Computed values

monoclinic Zr<sub>2</sub>P<sub>2</sub>O (C2/m, no. 12) (-3% biaxial strain in the (100) plane) was studied in HISS+SOC, where its electronic DOS in a window of about ±0.2 eV centered on the Fermi energy equals 0.088 states/eV per atom, its energy relative to the unstrained structure equals 26.80 meV/atom and its average in-plane stress (tensile positive) equals -7.966 GPa.
orthorhombic MoVSiGe (Pmm2, no. 25) was studied in OFR2, where its calculated band-gap energy equals 0.00 eV.
Within r2SCAN+D3(BJ), monoclinic Ta<sub>3</sub>ZrSi<sub>3</sub>GeTe<sub>4</sub> (Cm, no. 8) is found to have an average volume per atom of 21.4 Å³ per atom.
tetragonal Al<sub>2</sub>Ru<sub>3</sub>Mo (P4/mmm, no. 123) was studied in DFT-LDA, where its formation enthalpy equals -0.46 eV/atom.
Within HSE06 hybrid DFT, Ta3NbAsBi3 (Cm, #8) (remark: doubtful: it includes the strain energy of another functional's geometry) is found to have a formation enthalpy of 0.12 eV/atom.
Within r2SCAN meta-GGA, CdSn3TeSSe2 (Amm2) is found to have a formation enthalpy of -0.40 eV/atom.
Within r2SCAN+D3(BJ)-ATM, rhombohedral SnZnPAs (R3m, no. 160) is found to have an average volume per atom of 23.6 Å³ per atom.
monoclinic BaAs<sub>2</sub>Sb (C2/m, no. 12) was studied in r2SCAN meta-GGA, where its calculated band-gap energy equals 0.40 eV.
Mg3ZrIr4 (P4/mmm) was studied in BEEF-vdW, where its formation enthalpy equals -0.58 eV/atom.
Within SCAN+rVV10, InAl3P2Sb2 (Cm) is found to have an effective mass of electrons of 0.31 m0.
cubic Mg<sub>3</sub>Sr<sub>5</sub>Ge<sub>4</sub> (P-43m, no. 215) was studied in DFT (PBEsol) (remark: doubtful), where its ε(0) equals 21.0.
Within vdW-DF3-opt2, InGa4N5 (R3m) is found to have a calculated band-gap energy of 0.62 eV. As measured, InGa4N5 (alloy, P63mc) has a band gap of 2.66 eV (film, 45 nm, band-edge photoluminescence peak).
tetragonal Ir<sub>5</sub>V (P4/mmm, no. 123) was studied in DFT (PBEsol), where its frequency of the lowest Γ-point optical mode (negative values denote imaginary frequencies) equals 78.74 cm-1.
rock-salt CaO (Fm-3m, no. 225) (-3% biaxial strain in the (111) plane, other dimensions held) was studied in DD-RSH-CAM, where its calculated band-gap energy equals 6.92 eV. Experiment gives unstrained CaO (Fm-3m) a band gap of 7.0 eV.
cinnabar-type HgTe (+1% biaxial strain in the (11-20) plane) was studied in DD-r2SCANH, where its calculated lowest direct bandgap equals 1.620 eV. In the lab, unstrained HgTe (zincblende, F-43m) shows a band gap of 0.0 eV (298 K, zero-gap, direct).
Within HSE06 hybrid DFT, SO2 (Ama2) is found to have a calculated band-gap energy of 5.88 eV.
Within HSE06 hybrid DFT, trigonal Mg<sub>3</sub>Cd<sub>3</sub>S<sub>2</sub>Se<sub>4</sub> (P3m1, no. 156) is found to have an effective mass of electrons of 0.19 m0.
tetragonal TiGeO<sub>4</sub> (I-4m2, no. 119) was studied in HISS, where its calculated lowest direct bandgap equals 5.221 eV.
Within OFR2, HfMoN (P4/nmm) is found to have an average volume per atom of 12.9 Å³ per atom.
A-type Y2O3 (P-3m1) was studied in rVV10, where its frequency of the lowest Γ-point optical mode (negative values denote imaginary frequencies) equals 135.0 cm-1.
Within vdW-DF2, B19 IrW (Pmma, no. 51) (-1.5% biaxial strain in the (010) plane) (remark: without LO-TO splitting) is found to have a top zone-centre optical mode of 178 cm-1.
Al2PBi (I-42d) was studied in HSE06 hybrid DFT (remark: doubtful: it includes the strain energy of another functional's geometry), where its formation enthalpy equals -0.33 eV/atom.
Within HSE06 hybrid DFT, tetragonal ordered InP<sub>0.25</sub>As<sub>0.25</sub>Sb<sub>0.5</sub> (P-4m2, no. 115) is found to have a formation enthalpy of -0.25 eV/atom.
Within mBEEF, cubic MgBa<sub>2</sub>SeO<sub>6</sub> (Fm-3m, no. 225) is found to have an average volume per atom of 12.7 Å³ per atom.